Simulation summary

Calculations on Li2CdSiTe4 [I-42m] with GGA-PBEsol (remark: doubtful) yield a mean clamped-ion dielectric constant of 7.488 and an orientationally averaged refractive index in the long-wavelength limit of 2.736. Calculations on InAlGaP2As [C2] with GGA-PBEsol (remark: doubtful) yield a mean clamped-ion dielectric constant of 10.76 and an orientationally averaged refractive index in the long-wavelength limit of 3.280. Calculations on Zn3SrHg4O8 [R-3m] with GGA-PBEsol (remark: doubtful) yield a mean clamped-ion dielectric constant of 6.030 and an orientationally averaged refractive index in the long-wavelength limit of 2.456. Calculations on lanarkite (Pb2SO5) with GGA-PBEsol yield a mean clamped-ion dielectric constant of 4.133 and an orientationally averaged refractive index in the long-wavelength limit of 2.033. Experimentally, it has a refractive index of 1.928 (visible-light mineral optics). With GGA-PBEsol, we obtain for SnZrHf2O8 [P-42m] a mean clamped-ion dielectric constant of 5.260, an orientationally averaged refractive index in the long-wavelength limit of 2.293 and a birefringence Δn (ne − no) of 0.005. With GGA-PBEsol, we obtain for SbAsP6 [R3] (remark: doubtful) a mean clamped-ion dielectric constant of 28.96 and an orientationally averaged refractive index in the long-wavelength limit of 5.381. With GGA-PBEsol, we obtain for Ga2RbF7 [Cmmm] a mean clamped-ion dielectric constant of 2.457 and an orientationally averaged refractive index in the long-wavelength limit of 1.567. With GAM, we obtain for ordered Ba0.5Sr0.5Al2O4 [P1] a mean clamped-ion dielectric constant of 2.858 and an orientationally averaged refractive index in the long-wavelength limit of 1.691. With r2SCAN+D3(BJ)-ATM, we obtain for GaZnMgPN4 [Pc] a mean clamped-ion dielectric constant of 4.689 and an orientationally averaged refractive index in the long-wavelength limit of 2.165. Calculations on PdK2F3Br [Amm2] with GAM (remark: doubtful) yield a mean clamped-ion dielectric constant of 2.745 and an orientationally averaged refractive index in the long-wavelength limit of 1.657. Calculations on Mg2SnSiN4 [P2221] with GGA-PBEsol yield a mean clamped-ion dielectric constant of 5.340 and an orientationally averaged refractive index in the long-wavelength limit of 2.311. Calculations on SnGa2CaO6 [R-3] with r2SCAN meta-GGA yield a mean clamped-ion dielectric constant of 3.333, an orientationally averaged refractive index in the long-wavelength limit of 1.826 and a birefringence Δn (ne − no) of -0.186.